Relaxed structures from a DFT study of interstitial Ta in Si2ON2 (Cmc21)

They can include metastable forms and reference structures, such as a clean host or a free molecule. Learned potentials proposed many of the starting structures, and made any amorphous part.

A periodic cell (N32O16Si32Ta, charge -4, net moment 1 μB), relaxed in DD-RSH-CAM with forces of up to 0.11 eV/Å left:
81
Lattice="8.8846 -5.5009 0 -8.8846 -5.5009 0 0 -5.5009 -9.712" pbc="T T T"
O -0.001 -15.244 -9.564
O -4.488 -12.65 -9.544
O 4.49 -12.655 -9.544
O 0.002 -10.028 -9.535
N -2.535 -14.426 -8.996
N 2.532 -14.425 -8.99
N -6.991 -11.669 -9.011
N 6.994 -11.673 -9.019
N -2.405 -8.909 -8.959
N 2.407 -8.906 -8.958
N -2.02 -11.685 -8.943
N 2.025 -11.683 -8.941
O -0.002 -7.459 -7.594
Si -1.597 -11.861 -7.291
Si 1.602 -11.858 -7.29
Si -5.932 -9.134 -7.302
Si 5.933 -9.138 -7.308
Si -2.748 -9.002 -7.28
Si 2.748 -8.998 -7.278
Si -1.236 -6.337 -7.307
Si 1.228 -6.335 -7.301
O 0.002 -12.201 -7.14
O -4.327 -9.234 -7.135
O 4.328 -9.226 -7.13
Ta -0.003 -4.216 -6.751
N -6.669 -10.422 -6.598
N 6.666 -10.433 -6.618
N -2.501 -13.098 -6.543
N 2.509 -13.092 -6.541
N -1.928 -10.344 -6.535
N 1.93 -10.341 -6.535
N -2.338 -7.557 -6.509
N 2.335 -7.553 -6.507
Si -1.584 -10.182 -4.863
Si 1.586 -10.181 -4.862
Si -5.996 -7.486 -4.863
Si 6.003 -7.491 -4.865
Si -2.805 -7.358 -4.896
Si 2.81 -7.36 -4.896
Si -1.216 -4.614 -4.756
Si 1.238 -4.616 -4.771
O -4.413 -7.181 -4.688
O 4.42 -7.187 -4.692
O 0.001 -9.965 -4.627
N -2.016 -11.676 -4.112
N 2.019 -11.674 -4.109
N -6.425 -8.928 -4.074
N -2.447 -8.906 -4.111
N 2.449 -8.905 -4.109
N 6.433 -8.931 -4.072
N -1.943 -6.153 -4.074
N 1.953 -6.153 -4.074
O 0.01 -4.558 -3.529
Si -2.855 -9.036 -2.452
Si 7.297 -6.313 -2.452
Si 2.856 -9.035 -2.45
Si -7.296 -6.311 -2.45
Si -1.525 -6.282 -2.446
Si 1.527 -6.278 -2.447
Si -2.86 -3.57 -2.448
Si 2.861 -3.567 -2.447
O 0 -12.049 -2.28
O -4.431 -9.306 -2.226
O 4.432 -9.308 -2.227
O 0.001 -6.699 -2.058
N -1.974 -10.308 -1.695
N 1.974 -10.307 -1.691
N -6.435 -7.573 -1.674
N 6.436 -7.575 -1.677
N -2.471 -7.548 -1.681
N 2.472 -7.547 -1.68
N -2.038 -4.84 -1.628
N 2.042 -4.839 -1.627
Si -2.91 -7.431 -0.03
Si 2.911 -7.431 -0.028
Si -7.306 -4.667 -0.004
Si -1.587 -4.697 -0.001
Si 1.591 -4.696 0
Si 7.305 -4.668 -0.007
Si -2.797 -1.905 -0.002
Si 2.798 -1.901 0.001

A periodic cell (N32O16Si32Ta, charge -5), relaxed in DD-RSH-CAM with forces of up to 0.19 eV/Å left:
81
Lattice="8.8846 -5.5009 0 -8.8846 -5.5009 0 0 -5.5009 -9.712" pbc="T T T"
Si -7.264 -10.256 -9.676
Si -1.246 -10.179 -9.709
Si 2.807 -7.534 -9.677
O 4.48 -12.936 -9.58
Si -2.776 -7.51 -9.639
O -4.527 -12.69 -9.54
O 0.047 -15.865 -9.447
N 2.118 -11.602 -9.213
Ta 0.091 -12.444 -9.127
N -2.073 -11.637 -9.057
N -2.608 -14.413 -8.976
N 2.333 -14.371 -8.946
N -6.815 -11.711 -8.89
N 6.779 -11.749 -8.882
N -2.379 -9.037 -8.934
N 2.383 -8.998 -8.938
Si -2.817 -9.166 -7.307
Si 2.786 -9.201 -7.298
Si 5.972 -9.076 -7.312
Si -6.044 -9.028 -7.285
Si 1.56 -6.362 -7.267
Si -1.629 -6.344 -7.344
Si -1.279 -11.987 -7.181
O -4.455 -9.324 -7.159
O 4.382 -9.379 -7.063
Si 1.124 -11.986 -7.034
O -0.016 -6.564 -7.045
N -2.519 -13.107 -6.485
N 2.435 -13.101 -6.455
N -6.873 -10.358 -6.523
N -1.976 -10.41 -6.49
N 1.898 -10.408 -6.48
N 6.856 -10.347 -6.518
N -2.429 -7.653 -6.495
N 2.415 -7.656 -6.512
O -0.083 -12.054 -5.873
Si -2.849 -7.478 -4.873
Si 2.849 -7.506 -4.869
Si -1.594 -4.695 -4.881
Si 1.582 -4.709 -4.871
Si -1.565 -10.246 -4.848
Si 1.515 -10.247 -4.844
Si -6.008 -7.455 -4.842
Si 6.02 -7.442 -4.837
O 0.002 -4.46 -4.689
O -4.429 -7.189 -4.637
O 4.416 -7.227 -4.622
O -0.018 -9.843 -4.493
N -6.415 -8.957 -4.094
N -2.498 -8.962 -4.106
N 2.469 -8.997 -4.096
N 6.455 -8.93 -4.073
N -1.986 -6.192 -4.112
N 1.965 -6.225 -4.131
N -2.078 -11.656 -3.984
N 2.037 -11.692 -4.031
Si 2.923 -9.118 -2.45
Si 1.558 -6.358 -2.458
Si -2.899 -9.07 -2.446
Si -7.295 -6.344 -2.398
Si -1.605 -6.323 -2.435
Si -2.775 -3.565 -2.396
Si 2.817 -3.626 -2.424
O 4.504 -9.364 -2.257
O -0.022 -6.736 -2.306
Si 7.302 -6.233 -2.32
O 0.01 -12.024 -2.25
O -4.479 -9.408 -2.241
N 1.854 -4.836 -1.774
N -1.858 -10.163 -1.661
N 2.502 -7.62 -1.748
N -2.618 -7.528 -1.734
N -1.874 -4.821 -1.705
N 2.058 -10.368 -1.626
N -6.452 -7.63 -1.649
N 6.46 -7.566 -1.632
O 0.011 -3.583 -0.257
Si -1.14 -9.322 -0.187
Si 2.916 -7.407 -0.073
Si 1.259 -4.671 -0.058
Si -2.944 -7.379 -0.013

A periodic cell (N32O16Si32Ta, charge -1, net moment 2 μB), relaxed in DD-RSH-CAM with forces of up to 0.13 eV/Å left:
81
Lattice="8.8846 -5.5009 0 -8.8846 -5.5009 0 0 -5.5009 -9.712" pbc="T T T"
O -0.074 -15.421 -9.573
O 0.078 -9.925 -9.574
O 4.446 -12.766 -9.491
Si -5.695 -12.773 -9.449
Si -3.19 -12.772 -9.443
N 2.409 -14.457 -8.985
N -2.565 -14.407 -8.966
N 2.029 -11.677 -8.99
N 6.862 -11.677 -8.992
N -2.403 -8.957 -8.985
N 2.567 -8.905 -8.966
N -6.979 -11.686 -8.933
N -1.904 -11.687 -8.932
O -4.443 -12.661 -8.308
Si -1.517 -11.855 -7.296
Si 1.623 -11.826 -7.328
Si -6.019 -9.115 -7.334
Si -2.858 -9.116 -7.334
Si 2.908 -9.062 -7.303
Si 5.982 -9.064 -7.302
Si 1.523 -6.353 -7.296
Si -1.616 -6.325 -7.329
O -4.439 -9.389 -7.166
O 0.059 -12.113 -7.078
O -0.053 -6.611 -7.078
O 4.445 -9.417 -6.931
N 2.524 -13.092 -6.573
N -6.921 -10.355 -6.559
N -1.957 -10.356 -6.559
N 1.985 -10.33 -6.571
N 6.906 -10.331 -6.571
N -2.517 -7.592 -6.574
N -2.371 -13.123 -6.505
N 2.377 -7.621 -6.504
Si -1.586 -10.221 -4.91
Si 1.558 -10.194 -4.924
Si 2.865 -7.476 -4.887
Si 6.026 -7.477 -4.887
Si -6.023 -7.447 -4.899
Si -2.853 -7.448 -4.9
Si -1.551 -4.693 -4.925
Si 1.593 -4.718 -4.91
O -0.016 -9.927 -4.689
O 4.445 -7.241 -4.693
O 0.023 -4.425 -4.689
O -4.438 -7.136 -4.577
N 1.925 -11.694 -4.179
N -6.37 -8.983 -4.198
N -2.51 -8.986 -4.2
N -1.916 -6.193 -4.182
N -2.026 -11.692 -4.122
N 2.461 -8.967 -4.111
N 6.429 -8.969 -4.111
N 2.033 -6.189 -4.121
Si -2.79 -9.056 -2.514
Si 2.859 -9.146 -2.454
Si -7.411 -6.344 -2.511
Si -1.467 -6.345 -2.513
Si 1.676 -6.34 -2.458
Si 7.216 -6.341 -2.459
Si -2.853 -3.646 -2.454
Si 2.796 -3.552 -2.512
O -0.1 -12.065 -2.284
O -4.439 -9.01 -2.275
O 0.107 -6.561 -2.283
O -4.44 -4.079 -2.25
N -6.574 -7.608 -1.865
N -2.304 -7.61 -1.875
Ta -4.438 -6.859 -1.766
N -2.097 -10.366 -1.69
N 1.898 -10.351 -1.71
N 2.549 -7.62 -1.707
N 6.342 -7.62 -1.707
N -1.895 -4.852 -1.71
N 2.103 -4.864 -1.69
Si 2.869 -7.475 -0.022
Si -7.379 -4.73 -0.028
Si -1.502 -4.732 -0.028
Si 1.675 -4.64 -0.025
Si 7.215 -4.638 -0.025
Si -2.863 -1.975 -0.023

A periodic cell (N32O16Si32Ta, charge -1), relaxed in DD-RSH-CAM:
81
Lattice="8.8846 -5.5009 0 -8.8846 -5.5009 0 0 -5.5009 -9.712" pbc="T T T"
O -0.041 -15.431 -9.619
O 0.046 -9.933 -9.62
O 4.446 -12.752 -9.52
Si -5.64 -12.753 -9.43
Si -3.241 -12.752 -9.428
N 2.42 -14.457 -8.987
N -2.551 -14.402 -8.969
N 2.015 -11.671 -8.993
N 6.876 -11.671 -8.994
N -2.414 -8.957 -8.987
N 2.555 -8.9 -8.969
N -6.967 -11.701 -8.916
N -1.913 -11.702 -8.916
O -4.44 -12.715 -8.237
Si -1.516 -11.861 -7.287
Si 1.622 -11.825 -7.329
Si -6.018 -9.119 -7.335
Si -2.861 -9.12 -7.335
Si 2.916 -9.063 -7.311
Si 5.974 -9.064 -7.311
Si 1.522 -6.36 -7.287
Si -1.616 -6.325 -7.329
O -4.44 -9.399 -7.155
O 0.06 -12.114 -7.066
O -0.055 -6.613 -7.066
O 4.445 -9.444 -6.923
N 2.523 -13.096 -6.582
N -6.925 -10.356 -6.556
N -1.954 -10.357 -6.556
N 1.985 -10.33 -6.575
N 6.906 -10.33 -6.575
N -2.517 -7.596 -6.582
N -2.371 -13.129 -6.498
N 2.377 -7.627 -6.498
Si -1.58 -10.219 -4.909
Si 1.563 -10.192 -4.93
Si -6.018 -7.451 -4.911
Si -2.86 -7.452 -4.911
Si 2.862 -7.472 -4.885
Si 6.028 -7.472 -4.885
Si -1.557 -4.692 -4.93
Si 1.586 -4.717 -4.909
O -0.01 -9.928 -4.682
O 4.445 -7.233 -4.686
O 0.016 -4.426 -4.682
O -4.439 -7.137 -4.61
N 1.932 -11.695 -4.189
N -6.379 -8.98 -4.2
N -2.5 -8.981 -4.2
N -1.924 -6.195 -4.19
N -2.009 -11.694 -4.118
N 2.456 -8.963 -4.108
N 6.434 -8.964 -4.108
N 2.015 -6.192 -4.117
Si -2.82 -9.067 -2.521
Si 2.858 -9.122 -2.457
Si -7.379 -6.359 -2.526
Si -1.499 -6.359 -2.527
Si 1.642 -6.332 -2.457
Si 7.249 -6.333 -2.458
Si -2.853 -3.621 -2.457
Si 2.826 -3.565 -2.52
O -0.061 -12.077 -2.277
O -4.44 -9.084 -2.296
O 0.067 -6.576 -2.275
O 4.445 -9.491 -2.242
N -6.465 -7.584 -1.887
N -2.414 -7.585 -1.891
N -2.062 -10.351 -1.7
N 2.01 -10.408 -1.698
N 2.506 -7.616 -1.699
N 6.385 -7.617 -1.699
Ta -4.438 -6.744 -1.704
N -2.006 -4.908 -1.698
N 2.067 -4.85 -1.7
Si 2.863 -7.467 -0.02
Si -7.34 -4.752 -0.021
Si -1.54 -4.754 -0.021
Si 1.656 -4.627 -0.028
Si 7.234 -4.627 -0.028
Si -2.857 -1.967 -0.021

A periodic cell (N32O16Si32Ta, net moment 3 μB), relaxed in DD-RSH-CAM with forces of up to 0.26 eV/Å left:
81
Lattice="8.8846 -5.5009 0 -8.8846 -5.5009 0 0 -5.5009 -9.712" pbc="T T T"
O 0.019 -15.414 -9.53
O -4.436 -12.702 -9.524
O 4.452 -12.628 -9.521
O -0.009 -9.918 -9.53
N -2.419 -14.416 -8.969
N 2.474 -14.404 -8.985
N -6.883 -11.653 -8.965
N -1.983 -11.666 -8.964
N 1.985 -11.653 -8.987
N 6.922 -11.664 -8.992
N -2.464 -8.917 -8.99
N 2.422 -8.902 -8.969
Si -1.563 -11.794 -7.309
Si 1.589 -11.831 -7.326
Si -5.991 -9.06 -7.322
Si -2.876 -9.073 -7.326
Si 2.837 -9.02 -7.332
Si 6.046 -9.029 -7.333
Si -1.568 -6.343 -7.332
Si 1.583 -6.277 -7.31
O 4.44 -9.348 -7.189
O 0.02 -12.066 -7.098
O -4.435 -9.429 -7.15
O 0.001 -6.548 -7.097
N 2.607 -13.012 -6.598
Ta 4.479 -11.725 -6.61
N -6.917 -10.282 -6.553
N -1.954 -10.298 -6.554
N -2.573 -7.531 -6.607
N -2.441 -13.071 -6.542
N 2.118 -10.368 -6.526
N 6.741 -10.395 -6.526
N 2.455 -7.554 -6.543
Si 1.613 -10.204 -4.859
Si -1.578 -10.137 -4.88
Si 2.863 -7.409 -4.873
Si 6.032 -7.418 -4.873
Si -1.614 -4.719 -4.86
Si 1.581 -4.629 -4.882
O -0.027 -4.432 -4.753
O 0.026 -9.925 -4.735
Si -5.69 -7.353 -4.694
Si -3.194 -7.363 -4.683
O 4.449 -7.168 -4.708
N -1.97 -11.656 -4.128
N 2.03 -11.672 -4.097
N -6.369 -8.907 -4.135
N -2.519 -8.919 -4.133
N 2.462 -8.906 -4.118
N 6.427 -8.918 -4.119
N -2.02 -6.185 -4.092
N 1.982 -6.144 -4.128
O -4.446 -7.329 -3.557
Si -2.909 -9.069 -2.458
Si 2.87 -9.06 -2.456
Si -7.291 -6.32 -2.452
Si 1.576 -6.293 -2.466
Si 7.321 -6.302 -2.466
Si -2.861 -3.569 -2.456
Si 2.916 -3.556 -2.461
Si -1.582 -6.33 -2.449
O 0.01 -12.064 -2.267
O 0.003 -6.566 -2.264
O 4.446 -9.308 -2.248
O 4.444 -3.967 -2.111
N -1.961 -10.314 -1.704
N 1.993 -10.319 -1.685
N -6.451 -7.59 -1.665
N -2.422 -7.602 -1.664
N 2.466 -7.559 -1.701
N 6.435 -7.57 -1.703
N -1.986 -4.83 -1.685
N 1.967 -4.802 -1.705
Si 1.564 -4.664 -0.053
Si 7.333 -4.671 -0.054
Si -2.853 -7.43 -0.03
Si 2.868 -7.414 -0.045
Si -7.289 -4.666 -0.032
Si -1.583 -4.678 -0.033
Si -2.851 -1.924 -0.047
Si 2.865 -1.92 -0.032

A periodic cell (N32O16Si32Ta, charge +2, net moment 1 μB), relaxed in DD-RSH-CAM with forces of up to 0.14 eV/Å left:
81
Lattice="8.8846 -5.5009 0 -8.8846 -5.5009 0 0 -5.5009 -9.712" pbc="T T T"
O -0.01 -15.337 -9.597
O -4.427 -12.702 -9.482
O 4.407 -12.703 -9.482
O -0.009 -9.877 -9.505
Ta -0.011 -13.288 -8.96
N -6.895 -11.674 -8.955
N -1.857 -11.73 -8.978
N 1.84 -11.729 -8.977
N 6.875 -11.674 -8.954
N -2.485 -8.941 -8.959
N 2.466 -8.94 -8.958
N -2.271 -14.352 -8.918
N 2.25 -14.352 -8.918
Si -6.077 -9.057 -7.266
Si -2.914 -9.05 -7.299
Si 6.058 -9.056 -7.266
Si 2.894 -9.05 -7.298
Si -1.589 -6.323 -7.282
Si 1.568 -6.322 -7.283
O -0.01 -12.037 -7.153
Si -1.645 -11.786 -7.242
Si 1.626 -11.785 -7.244
O -4.499 -9.324 -7.185
O 4.479 -9.324 -7.185
O -0.01 -6.597 -7.134
N -2.476 -13.061 -6.499
N 2.454 -13.061 -6.5
N -6.942 -10.322 -6.52
N -2.041 -10.31 -6.518
N 2.021 -10.31 -6.517
N 6.921 -10.322 -6.52
N -2.498 -7.568 -6.532
N 2.477 -7.567 -6.532
Si -1.592 -10.168 -4.857
Si 1.573 -10.167 -4.857
Si -2.878 -7.419 -4.861
Si 2.858 -7.419 -4.862
Si -1.576 -4.672 -4.852
Si 1.556 -4.672 -4.851
Si -6.018 -7.423 -4.834
Si 5.998 -7.423 -4.832
O -0.01 -9.912 -4.714
O -4.448 -7.15 -4.639
O 4.428 -7.15 -4.638
O -0.01 -4.39 -4.631
N -1.978 -11.669 -4.097
N 1.959 -11.669 -4.098
N -6.427 -8.922 -4.096
N -2.477 -8.916 -4.102
N 2.458 -8.916 -4.101
N 6.407 -8.923 -4.096
N -1.973 -6.172 -4.104
N 1.953 -6.172 -4.105
Si -2.898 -9.069 -2.456
Si 2.879 -9.069 -2.455
Si 1.562 -6.321 -2.45
Si -7.317 -6.326 -2.441
Si -1.581 -6.322 -2.45
Si 7.297 -6.327 -2.44
Si -2.873 -3.573 -2.439
Si 2.853 -3.574 -2.439
O -0.01 -12.039 -2.193
O -4.461 -9.338 -2.212
O 4.441 -9.338 -2.211
O -0.01 -6.621 -2.196
N -2.026 -10.334 -1.678
N 2.006 -10.335 -1.678
N -6.432 -7.581 -1.667
N -2.486 -7.576 -1.687
N 2.468 -7.575 -1.689
N 6.412 -7.581 -1.667
N -1.983 -4.833 -1.673
N 1.963 -4.833 -1.673
Si -2.871 -7.428 -0.041
Si 2.85 -7.428 -0.042
Si -7.276 -4.728 -0.046
Si -1.568 -4.651 -0.031
Si 1.55 -4.651 -0.03
Si 7.255 -4.728 -0.045
Si -2.89 -1.947 -0.015
Si 2.87 -1.947 -0.016

A periodic cell (N32O16Si32Ta, charge +2, net moment 3 μB), relaxed in DD-RSH-CAM:
81
Lattice="8.8846 -5.5009 0 -8.8846 -5.5009 0 0 -5.5009 -9.712" pbc="T T T"
O -0.01 -15.387 -9.659
O -4.431 -12.705 -9.477
O 4.412 -12.705 -9.478
O -0.01 -9.876 -9.508
N -6.894 -11.685 -8.957
N -1.86 -11.74 -8.967
N 1.841 -11.74 -8.968
N 6.875 -11.685 -8.956
N -2.49 -8.951 -8.956
N 2.47 -8.951 -8.955
N -2.267 -14.366 -8.924
N 2.249 -14.366 -8.923
Ta -0.011 -13.288 -8.927
Si -6.084 -9.057 -7.269
Si 6.065 -9.057 -7.269
Si -2.923 -9.038 -7.296
Si 2.903 -9.038 -7.295
Si -1.587 -6.321 -7.285
Si 1.567 -6.321 -7.286
Si -1.653 -11.755 -7.228
Si 1.633 -11.756 -7.229
O -4.506 -9.314 -7.177
O 4.486 -9.313 -7.177
O -0.01 -11.953 -7.15
O -0.01 -6.595 -7.126
N -2.457 -13.06 -6.503
N 2.437 -13.059 -6.503
N -6.946 -10.321 -6.521
N -2.058 -10.293 -6.507
N 2.037 -10.293 -6.507
N 6.926 -10.32 -6.522
N -2.503 -7.558 -6.533
N 2.482 -7.558 -6.534
Si -1.593 -10.157 -4.851
Si 1.574 -10.157 -4.851
Si -2.884 -7.417 -4.863
Si 2.865 -7.418 -4.863
Si -1.576 -4.676 -4.852
Si 1.556 -4.675 -4.852
Si -6.025 -7.425 -4.835
Si 6.006 -7.425 -4.834
O -0.01 -9.904 -4.708
O -4.456 -7.153 -4.647
O 4.436 -7.153 -4.647
O -0.01 -4.397 -4.635
N -1.974 -11.666 -4.104
N 1.955 -11.666 -4.105
N -6.433 -8.923 -4.094
N -2.48 -8.91 -4.097
N 2.461 -8.909 -4.096
N 6.413 -8.923 -4.095
N -1.984 -6.171 -4.103
N 1.965 -6.171 -4.103
Si -2.902 -9.07 -2.454
Si 2.882 -9.07 -2.453
Si -1.584 -6.325 -2.451
Si 1.563 -6.324 -2.451
Si -7.317 -6.329 -2.447
Si 7.297 -6.33 -2.446
Si -2.87 -3.575 -2.437
Si 2.85 -3.575 -2.437
O -0.01 -12.052 -2.207
O -4.465 -9.337 -2.213
O 4.445 -9.337 -2.212
O -0.01 -6.603 -2.222
N -2.039 -10.343 -1.684
N 2.018 -10.344 -1.684
N -6.435 -7.583 -1.667
N -2.483 -7.58 -1.68
N 2.463 -7.58 -1.68
N 6.414 -7.583 -1.667
N -1.987 -4.839 -1.669
N 1.967 -4.84 -1.668
Si -7.28 -4.745 -0.055
Si 7.26 -4.745 -0.056
Si -2.877 -7.433 -0.035
Si 2.857 -7.434 -0.036
Si -1.568 -4.659 -0.027
Si 1.548 -4.659 -0.027
Si -2.887 -1.956 -0.015
Si 2.868 -1.957 -0.015

A periodic cell (N32O16Si32Ta, charge -5), relaxed in HSE06 with forces of up to 0.31 eV/Å left:
81
Lattice="8.8846 -5.5009 0 -8.8846 -5.5009 0 0 -5.5009 -9.712" pbc="T T T"
Si -7.277 -10.249 -9.675
Si -1.226 -10.176 -9.706
Si 2.811 -7.527 -9.682
Si -2.762 -7.504 -9.642
O 4.489 -12.891 -9.538
O -4.528 -12.627 -9.512
O 0.03 -15.838 -9.386
Ta 0.097 -12.449 -9.161
N 2.126 -11.583 -9.18
N -2.654 -14.431 -8.988
N 2.338 -14.364 -8.958
N -2.067 -11.637 -9.039
N -6.842 -11.717 -8.9
N 6.821 -11.737 -8.906
N -2.387 -9.043 -8.948
N 2.414 -9.002 -8.95
Si -1.623 -6.347 -7.352
Si -2.823 -9.172 -7.318
Si 2.794 -9.212 -7.303
Si 5.969 -9.087 -7.312
Si -6.051 -9.032 -7.292
Si 1.559 -6.372 -7.268
Si -1.292 -11.991 -7.215
Si 1.121 -11.991 -7.066
O -4.463 -9.373 -7.15
O 4.387 -9.441 -7.026
O -0.016 -6.619 -7.009
N -2.54 -13.103 -6.499
N 2.45 -13.091 -6.473
N -6.898 -10.354 -6.533
N -1.963 -10.408 -6.506
N 1.872 -10.404 -6.501
N 6.883 -10.343 -6.527
N 2.444 -7.656 -6.525
N -2.457 -7.648 -6.514
O -0.084 -12.068 -5.878
Si -1.564 -10.246 -4.859
Si 1.51 -10.247 -4.855
Si -2.849 -7.472 -4.881
Si 2.851 -7.504 -4.874
Si -1.59 -4.69 -4.881
Si 1.582 -4.705 -4.873
Si -6.006 -7.446 -4.85
Si 6.021 -7.433 -4.841
O 0.003 -4.405 -4.658
O 4.415 -7.18 -4.597
O -4.427 -7.135 -4.617
O -0.02 -9.809 -4.48
N -6.384 -8.964 -4.107
N -2.518 -8.968 -4.12
N 2.486 -9.005 -4.106
N 6.429 -8.936 -4.081
N -1.957 -6.201 -4.12
N 1.939 -6.234 -4.141
N -2.07 -11.654 -3.985
N 2.023 -11.694 -4.038
Si 2.923 -9.124 -2.45
Si 1.556 -6.366 -2.459
Si -2.9 -9.08 -2.449
Si -7.295 -6.35 -2.401
Si -1.602 -6.333 -2.434
Si -2.775 -3.572 -2.393
Si 2.823 -3.635 -2.427
O -0.021 -6.798 -2.275
Si 7.3 -6.232 -2.318
O 0.007 -12.073 -2.224
O -4.475 -9.469 -2.214
O 4.504 -9.417 -2.223
N 2.531 -7.609 -1.751
N 1.83 -4.834 -1.782
N -1.834 -10.153 -1.665
N -6.424 -7.627 -1.661
N -2.644 -7.524 -1.742
N -1.843 -4.819 -1.711
N 2.024 -10.357 -1.633
N 6.438 -7.562 -1.642
Si -1.16 -9.306 -0.169
O 0.02 -3.533 -0.23
Si 2.921 -7.39 -0.065
Si 1.259 -4.66 -0.057
Si -2.948 -7.376 -0.011
